Computed values

Crystal, Symmetry, Case, experimental value, Method, Remark, Volume [Å³ per atom]
Au₅Sn, R32, -, volume = 17.88 Å³/atom (diffraction), r2SCAN+SOC, -, 18.2
Ga₂TeSe, P6̄m2, +1.2% [112̄0] uniaxial strain, -, HSE06+D3, -, 28.0
GaBNSb, P3m1, -, -, PET-OMat-S (machine-learned potential), -, 15.6
GeSi₅C₂, Pmm2, +1.2% [100] uniaxial strain, -, AM05, -, 14.8
Ta₂TiSnS₈, P1̄, -, -, r2SCAN+D3(BJ), -, 20.8
BeMgZn₂S₄, P4̄2m, ε_biax = -1% in the (100) plane, -, PBEsol, -, 18.4
Li3AgCl4, R3m, -, -, HSE06, -, 22.3
TiPtSi, F4̄3m, ε_biax = +3% in the (110) plane, -, LDA, -, 16.8
SiGe, P3m1, -, -, B3LYP, -, 22.1
Sn₄SSe₃, R3̄m, -, -, vdW-DF-C09, -, 26.6
Ca3MgN, Pm-3m, -, -, PET-MAD-S 1.6 (machine-learned potential), -, 24.9
VTe2, P63mc, -, VTe2 (C2/m): volume = 24.47 Å³/atom (diffraction), HSE06+D3(BJ), doubtful, 24.1
V₃Nb₃Ir₂, R32, -, -, r²SCAN, -, 15.3
Pt, P63/mmc, -, Pt (Fm-3m): volume = 15.08 Å³/atom (diffraction), r2SCAN+rVV10, -, 15.2
K₂MgZrS₄, P2/m, -, -, HSE06, -, 23.1
FrKI₂, R3̄m, ε_biax = +1.5% in the (0001) plane, -, PET-MAD-S 1.6 (machine-learned potential), -, 54.5
LaIr₂Al₂, I4/mmm, -, -, PBEsol, -, 18.6
Ti2Zr2N, P4/mmm, -, -, HSE12, -, 16.2
La3CuAl3Ge2, P-62m, -, -, PBEsol, -, 21.9
Sn₃TeSe₅, R3, ε_biax = +0.75% in the (0001) plane, -, rVV10, -, 28.2
Ti3Cu2Zn, P4/mmm, -, -, PET-OMat-S (machine-learned potential), -, 14.9
ZrTi₄HfN₆, P3m1, -, -, PET-OMAD-S (machine-learned potential), -, 10.1
CaScTaAu₂, I4̄m2, -, -, HSE06, -, 23.1
HgZnSe2, P-4m2, at 6 GPa, -, Stillinger-Weber (force field), -, 23.2